Simulation summary

calcite-type FeBO3
functional: revPBE+D3
remark: D3 may have made this false
Fe spin moment: 3.75 μ_B
experiment: ordered moment = 4.7 μB (for Fe, 77 K)

Fe2MnSi (iron manganese silicide) (space group No. 225)
functional: r2SCANh
Fe spin moment: 2.24 μ_B
Mn spin moment: 3.42 μ_B
experiment: ordered moment = 2.3 μB (L2_1 full Heusler, for Mn, neutron diffraction)

BaFe2Se3 (barium iron selenide) (space group No. 62)
functional: BEEF-vdW
Fe spin moment: 2.96 μ_B
experiment: ordered moment = 2.8 μB (orthorhombic Pnma, powder, for Fe, neutron scattering)

FeAl2O4 (space group Fd-3m)
functional: BEEF-vdW
Fe spin moment: 3.21 μ_B

double perovskite FeNaCs2Cl6 (space group No. 225), using the Hubbard-U-corrected r2SCAN-rVV10 structure
functional: PBEsol with its own U and V
Fe spin moment: 4.01 μ_B
experiment: ordered moment = 3.4 μB (for Fe, 1.5 K, neutron powder diffraction)

spinel ZnFe2O4 (space group Fd-3m)
functional: BLYP
Fe spin moment: 3.61 μ_B
O spin moment: 0.08 μ_B
experiment: ordered moment = 3 μB (single crystal, for Fe, 6 K, single-crystal neutron diffraction)

ferrite (Fe)
functional: B3LYP
Fe spin moment: 2.96 μ_B
experiment: ordered moment = 2.22 μB (bcc, for Fe, polarised neutron diffraction)

BaFeF4 (barium iron fluoride) (space group No. 36)
functional: HSE
Fe spin moment: 3.42 μ_B
experiment: ordered moment = 4.1 μB (for Fe, 4.2 K)